compound	symmetry	case	functional	remark	result	measured
La4Pb2C	I4/mmm	-	r2SCAN	-	ΔHf -0.64 eV per atom	-
BaSr2V2O8	R-3m	-	r2SCAN	-	shear modulus 40 GPa; E 103 GPa	-
La3Ni4Si4	Immm	-	r2SCAN	-	net magnetic moment μ 0.00 Bohr magnetons per atom	-
KSnAs	P6_3mc	(10-10) face	r2SCAN	-	r2SCAN E_ads(CO2, molecular) -0.98 eV	-
Pd5Te	C2/m	-	RPBE	-	OOH adsorption energy using the revised PBE functional of Hammer, Hansen and Nørskov 4.04 eV	-
Hf5Hg3	P4/mmm	(104) surface	r2SCAN	-	WF 4.35 eV	-
ScWN3	R3c	(10-14) face	r2SCAN	may be polar	surface energy σ 2.31 J/m^2	-
TlIn7Te4Se16	I-4	-	r2SCAN	-	ε∞ (r2SCAN) 9.50	-
SrGd2O4	Pnma	-	r2SCAN	-	V/N 15.1 Å³ per atom	volume = 15.12 Å³/atom (diffraction)
Gd2MgPtO6	P2_1/c	point defect He_i	r2SCAN	in a cell of 20 atoms	He binding energy (one added atom) -1.91 eV; change in cell volume induced by one extra helium atom 4.1 Å3	-
Lu2TiO5	Cmcm	-	an optimally tuned hybrid (PBE-based, with a spin-orbit correction)	-	offset of the lowest direct gap above the band gap, calculated with the optimally tuned hybrid 0.07 eV	-
Fe2Co3	I4/mmm	point defect B_i	r2SCAN	-	B binding energy (one added atom) -1.75 eV; change in cell volume induced by one extra boron atom 8.5 Å3; change in total cell magnetisation on addition of one boron atom -1.11 Bohr magnetons	-